{"compound": "Mo3Ag", "space_group": "P2/m", "method": "RPBE", "volume per atom [A^3/atom]": 16.5}
{"compound": "WSeO₆", "space_group": "P4/mmm, tetragonal", "system": "under 3 GPa", "method": "PET-OMat-S (machine-learned potential)", "volume per atom [A^3/atom]": 12.8}
{"compound": "CdSnSe₂", "space_group": "P4/mmm, tetragonal", "method": "PET-OMAD-S (machine-learned potential)", "volume per atom [A^3/atom]": 24.1}
{"compound": "ordered Sn₀.₂₅Ge₀.₅Si₀.₂₅O₂", "space_group": "C2/m, monoclinic", "system": "+1.5% (001) biaxial strain", "method": "LDA", "volume per atom [A^3/atom]": 9.5}
{"compound": "SbGaSe₂Te", "space_group": "Cm, monoclinic", "system": "+2% (100) biaxial strain", "method": "PBE+D3(BJ)", "volume per atom [A^3/atom]": 25.7}
{"compound": "W5Mo2", "space_group": "Fmmm", "system": "+3% biaxial strain in the (001) plane", "method": "GGA-PBE", "volume per atom [A^3/atom]": 16.6}
{"compound": "Sn₄CuAs₃", "space_group": "P6̄m2, hexagonal", "method": "PET-OMAD-S (machine-learned potential)", "volume per atom [A^3/atom]": 22.8}
{"compound": "BiCl3", "space_group": "Pm-3m", "system": "+1% biaxial strain in the (001) plane", "method": "PET-MAD-S 1.6 (machine-learned potential)", "volume per atom [A^3/atom]": 40.1, "expt.": "unstrained BiCl3 (Pna21): volume = 27.58 Å³/atom (diffraction)"}
{"compound": "Cr2OSeBr2", "space_group": "Pmm2", "method": "rev-vdW-DF2", "volume per atom [A^3/atom]": 20.6}
{"compound": "2H-ZnS", "system": "+2.25% strain applied along the [0001] axis", "method": "LDA", "volume per atom [A^3/atom]": 18.7, "expt.": "unstrained ZnS (P63mc): volume = 19.81 Å³/atom (diffraction)"}
{"compound": "ordered ZnSe₀.₂Te₀.₈", "space_group": "Imm2, orthorhombic", "method": "LDA", "volume per atom [A^3/atom]": 26.5}
{"compound": "Ru2PtNi", "space_group": "P4mm", "method": "r²SCAN", "volume per atom [A^3/atom]": 13.3}
{"compound": "ordered ZnZr₀.₅Ti₀.₅O₃", "space_group": "C2/m, monoclinic", "system": "-2% (001) biaxial strain", "method": "GGA-PBE", "volume per atom [A^3/atom]": 12.5}
{"compound": "Co3TlN", "space_group": "Pm-3m", "system": "spins alternating (111) planes", "method": "GGA-PBE", "volume per atom [A^3/atom]": 11.6}
{"compound": "CdI2-type MgI2", "space_group": "P-3m1", "system": "+1.2% biaxial strain in the (0001) plane", "method": "CHGNet 0.3.0+D3(BJ) (machine-learned potential)", "volume per atom [A^3/atom]": 33.5, "expt.": "unstrained MgI2 (P-3m1): volume = 34.18 Å³/atom (150 K, diffraction)"}
{"compound": "Al₃Cu₂Ir", "space_group": "Cmmm, orthorhombic", "method": "GGA-PBEsol", "volume per atom [A^3/atom]": 13.1}
{"compound": "Ni₂Pt₃CoFe₂", "space_group": "Pmm2, orthorhombic", "system": "+1.5% (001) biaxial strain", "method": "GGA-PBEsol", "volume per atom [A^3/atom]": 12.7}
{"compound": "PbCo₃C", "space_group": "Pm3̄m, cubic", "method": "GGA-PBE", "volume per atom [A^3/atom]": 11.9}
{"compound": "Ba2ZrGeO6", "space_group": "Fm-3m", "method": "GGA-PBEsol", "volume per atom [A^3/atom]": 13.1}
{"compound": "ordered InP₀.₅As₀.₅", "space_group": "P4̄m2, tetragonal", "method": "TPSS", "volume per atom [A^3/atom]": 27.7}
{"compound": "MoWTaN₃", "space_group": "R3, rhombohedral", "method": "GGA-PBE", "volume per atom [A^3/atom]": 10.5}
{"compound": "H₂HgSiO₄", "space_group": "Pmc2₁, orthorhombic", "method": "r²SCAN", "volume per atom [A^3/atom]": 9.0}
{"compound": "ordered InP₀.₅As₀.₂₅Sb₀.₂₅", "space_group": "Pm, monoclinic", "system": "-0.75% strain applied along the [001] axis", "method": "GGA-PBEsol", "volume per atom [A^3/atom]": 28.2}
{"compound": "Ta₂Hf₃Se₈Te₂", "space_group": "P3m1, trigonal", "method": "PBE+D3(BJ)", "volume per atom [A^3/atom]": 23.6}
{"compound": "TiWSi₂", "space_group": "P6̄m2, hexagonal", "method": "MACE-MPA-0 (machine-learned potential)", "volume per atom [A^3/atom]": 14.6}
{"compound": "MnAg₆O₅", "space_group": "Cmcm, orthorhombic", "method": "PBE+U", "volume per atom [A^3/atom]": 14.5}
{"compound": "PbSnBa₂O₆", "space_group": "Fm3̄m, cubic", "system": "+2% (001) biaxial strain", "method": "r²SCAN", "volume per atom [A^3/atom]": 15.4}
{"compound": "GeSiO4", "space_group": "Pmmm", "method": "rigid-ion Morse (force field)", "volume per atom [A^3/atom]": 8.9}
{"compound": "Cr3PO7", "space_group": "R3m", "method": "MACE-MPA-0 (machine-learned potential)", "volume per atom [A^3/atom]": 11.9}
{"compound": "cubic RbCdF3", "space_group": "Pm-3m", "method": "r²SCAN", "volume per atom [A^3/atom]": 17.2}
{"compound": "Pt", "space_group": "Fm-3m", "method": "GGA-PBEsol", "volume per atom [A^3/atom]": 15.0, "expt.": "volume = 15.09 Å³/atom (diffraction)"}
{"compound": "VLi₂Se₂", "space_group": "P4̄m2, tetragonal", "system": "P4̄m2 atomic arrangement with 33% mixed pairs", "method": "GGA-PBEsol", "volume per atom [A^3/atom]": 19.6}